Calculated properties

| Formula | Space group | System | Method | Result | experiment |
|---|---|---|---|---|---|
| K2ThAu2Te4 | C2/m | - | HSE06 | unit-cell edge length a 17.91 Å; cell parameter along the b axis 4.587 Å; c-axis lattice parameter 8.414 Å; crystallographic density Dx 6.393 g cm⁻³; mean distance to the closest neighbouring atom 2.956 Å; interaxial angle β in the conventional cell 114.1 ° | - |
| artroeite (H2PbAlO2F3) | - | - | HSE06 | unit-cell edge length a 5.045 Å; cell parameter along the b axis 6.405 Å; c-axis lattice parameter 6.849 Å | a = 6.27, b = 6.821, c = 5.057 Å (X-ray diffraction, on the paper's own axes) |
| NbSe2 | P6_3/mmc | Lu dopant on a Nb site (site 2 of 2), 1 in 12 | r2SCAN+D3(BJ) | unit-cell edge length a 3.512 Å; c-axis lattice parameter 24.95 Å; mean dopant–neighbour distance over the 6 closest atoms 2.744 Å; volume change per atom 2.214 % | - |
| KTaO3 | Amm2 | - | HSE06 | unit-cell edge length a 3.988 Å; cell parameter along the b axis 5.640 Å; c-axis lattice parameter 5.640 Å; crystallographic density Dx 7.018 g cm⁻³; mean distance to the closest neighbouring atom 2.158 Å; avg. distance from Ta to its 6 NNs 1.994 Å | KTaO3 (cubic perovskite, Pm-3m): density 7.022 g/cm³ (calculated from crystal structure) |
| chalcopyrite AlAgSe2 | - | Pd dopant on an Ag site, 1 in 10 | HSE06 | unit-cell edge length a 6.019 Å; c-axis lattice parameter 10.88 Å; mean dopant–neighbour distance over the 4 closest atoms 2.580 Å; volume change per atom -0.673 % | - |
| SnGa2MgAs4 | I-42m | Hg dopant on a Ga site, 1 in 10 | r²SCAN | unit-cell edge length a 5.870 Å; c-axis lattice parameter 11.76 Å; mean dopant–neighbour distance over the 4 closest atoms 2.638 Å; volume change per atom 0.988 % | - |
| TiNbWAl5 | P4/mmm | Ge substituting for Al (next to 6 Al, 2 Nb, 2 Ti and 2 W), 1 in 20 | r²SCAN | unit-cell edge length a 3.917 Å; c-axis lattice parameter 8.227 Å; mean dopant–neighbour distance over the 12 closest atoms 2.827 Å; volume change per atom -0.084 % | - |
| CdBeSi2As4 | I-4 | - | r²SCAN | unit-cell edge length a 5.599 Å; c-axis lattice parameter 10.91 Å | - |
| Cr2WNb | P4/mmm | - | r²SCAN | unit-cell edge length a 4.309 Å; c-axis lattice parameter 3.044 Å | - |
| Ni2BaGe | P6_3/mmc | Si dopant on a Ge site, 1 in 8 | r²SCAN | unit-cell edge length a 4.122 Å; c-axis lattice parameter 11.10 Å; mean dopant–neighbour distance over the 6 closest atoms 2.365 Å; volume change per atom -0.463 % | - |
| ordered WS0.5SeTe0.5 | P3m1 | Br dopant on a Se site (site 2 of 2), 1 in 8 | r2SCAN+D3(BJ) | unit-cell edge length a 3.331 Å; c-axis lattice parameter 13.20 Å; mean dopant–neighbour distance over the 3 closest atoms 2.669 Å; volume change per atom 0.749 % | - |
| Nb2AlLuO8 | P1 | Ti dopant on a Nb site (6-fold site), 1 in 6 | HSE06 | unit-cell edge length a 3.833 Å; cell parameter along the b axis 6.669 Å; c-axis lattice parameter 6.736 Å; mean dopant–neighbour distance over the 6 closest atoms 2.008 Å; volume change per atom -0.623 % | - |
| LaPd4Al | Cmmm | - | r²SCAN | unit-cell edge length a 5.646 Å; cell parameter along the b axis 8.724 Å; c-axis lattice parameter 4.427 Å | - |
| SrNi11AuB6 | Cm | - | r²SCAN | unit-cell edge length a 7.444 Å; cell parameter along the b axis 9.745 Å; c-axis lattice parameter 6.047 Å | - |
| Co4RhTa | F-43m | Hf dopant on a Ta site, 1 in 4 | r²SCAN | unit-cell edge length a 6.678 Å; mean dopant–neighbour distance over the 16 closest atoms 2.825 Å; volume change per atom 0.885 % | - |
| Sn3TiS8 | P-3m1 | Br dopant on a S site (site 3 of 4), 1 in 24 | r2SCAN+D3(BJ) | unit-cell edge length a 3.617 Å; c-axis lattice parameter 23.65 Å; mean dopant–neighbour distance over the 3 closest atoms 2.832 Å; volume change per atom 1.296 % | - |